compound	space group	system	measured	method	remark	result
orthorhombic RuIr₃O₈	No. 71	-	-	r2SCAN	-	maximum distance from Ir to its first-shell neighbors 2.003 Å
orthorhombic MnPbSb₂O₈	No. 65	-	-	PBEsol	-	aggregate compressional wave velocity VP 5.576 km/s; vt (polycrystal) 2.957 km/s; elastic Debye temperature θD 423.2 K
trigonal zinc telluride (ZnTe)	No. 164	-	ZnTe (F-43m): electron mass 0.124 m_e	LDA	-	electron effective mass 0.12 m_e
tetragonal Mg₂Hg₃S₅	No. 119	-	-	PET-OMAD-S (machine-learned potential)	-	lowest Γ-point phonon frequency excluding acoustic modes (imaginary reported as negative) 23.51 cm-1
orthorhombic Ba₄BiI₅	No. 71	-	-	GW (G0W0 from r2SCAN)	doubtful: the differences between the cells may be largely numerical noise or rounding	theoretical direct gap Eg,dir 2.461 eV
Mg3NbAu4	P4/mmm	-1% biaxial strain in the (001) plane	-	r2SCAN	-	lattice strain perpendicular to the (001) planes 1.377 %
monoclinic Mg₂PbZnSe₄	No. 6	-	-	r2SCAN	-	electron effective mass 0.44 m_e
tetragonal germanium(IV) sulfide (GeS₂)	No. 122	-1% biaxial strain parallel to (100)	-	HSE06	-	electron effective mass 0.71 m_e
orthorhombic PtAu₂Ni₄	No. 65	-	-	PBEsol	-	N(E) within ~0.2 eV of EF 1.345 states/eV per atom; degree of spin polarisation around EF -63.64 %; largest on-site spin moment 0.607 Bohr magnetons
PtAu4Cu3	Pmmm	-	-	PBEsol	without LO-TO splitting	highest Γ-point phonon frequency 192 cm-1
rhombohedral Ru₂RhAl₄	No. 166	-	-	r2SCAN	-	atomic volume 14.7 Å³ per atom
tetragonal VFe₃	No. 139	-	-	LDA+SOC	doubtful	N(E) within ~0.2 eV of EF 0.966 states/eV per atom; largest on-site spin moment 2.132 Bohr magnetons; max. abs. orbital moment on a single atom 0.062 Bohr magnetons
thiourea (thiocarbamide)	No. 62	pressure: 6 GPa	CH4N2S (Pnma): a = 7.657, b = 8.588, c = 5.485 Å (diffraction, on the paper's own axes)	HSE06+D3	-	a-axis length 6.525 Å; b-axis length 7.881 Å; cell parameter along the c axis 5.196 Å; density 1.892 g/cm^3; mean nearest-neighbour (NN) spacing 1.136 Å; minimum distance from C to its nearest neighbors 1.322 Å
triclinic Al₄Te₄BrClI₂	No. 1	-	-	LDA	doubtful: it includes the strain energy of another functional's geometry	formation enthalpy -0.77 eV/atom
Ba3GeO	Pm-3m	-	-	LDA	-	aggregate compressional wave velocity VP 3.854 km/s; vt (polycrystal) 2.225 km/s; elastic Debye temperature θD 239.1 K
rhombohedral In₇PBi₄Sb₂	No. 160	-	-	SevenNet-l3i5 (machine-learned potential)	-	formation enthalpy -0.02 eV/atom
orthorhombic cesium lead tribromide	-	+2% strain along [001], no Poisson relaxation	-	DD-r2SCANH	-	theoretical bandgap energy 4.72 eV
orthorhombic MoNb₂WSe₈	No. 25	-	-	GFN1-xTB (tight binding)	-	N(E) within ~0.4 eV of EF 0.598 states/eV per atom
orthorhombic SnGe₂Si₂	No. 44	uniaxial strain ∥ [100]: +1.5%	-	LAK	-	theoretical direct gap Eg,dir 0.372 eV
trigonal LuCuCdAs₂	No. 156	-	-	r2SCAN	-	density 7.718 g/cm^3; mean nearest-neighbour (NN) spacing 2.601 Å; a-axis length 4.159 Å; cell parameter along the c axis 7.193 Å; average Cd-site bond length (4 nearest neighbors) 2.693 Å
trigonal CoIrNiSi₆	No. 156	-	-	LDA	-	N(E) within ~0.2 eV of EF 0.239 states/eV per atom
rhombohedral PAt₃	No. 148	using the AsAt₃ cell parameters	-	LDA	-	theoretical direct gap Eg,dir 1.394 eV
tetragonal TiAg	No. 123	-	a = 2.902, c = 4.077 Å (diffraction)	r2SCAN	-	density 7.710 g/cm^3; mean nearest-neighbour (NN) spacing 2.803 Å; a-axis length 2.803 Å; cell parameter along the c axis 4.270 Å; average Ag-site bond length (12 nearest neighbors) 2.876 Å
monoclinic Fe₅Co₂	No. 12	-	-	MACE-MPA-0 (machine-learned potential)	-	modulus of rigidity (Hill average) 97.26 GPa; E_VRH 252.8 GPa; polycrystalline Poisson's ratio ν (Hill average) 0.300; aggregate compressional wave velocity VP 6.514 km/s; vt (polycrystal) 3.484 km/s; elastic Debye temperature θD 509.5 K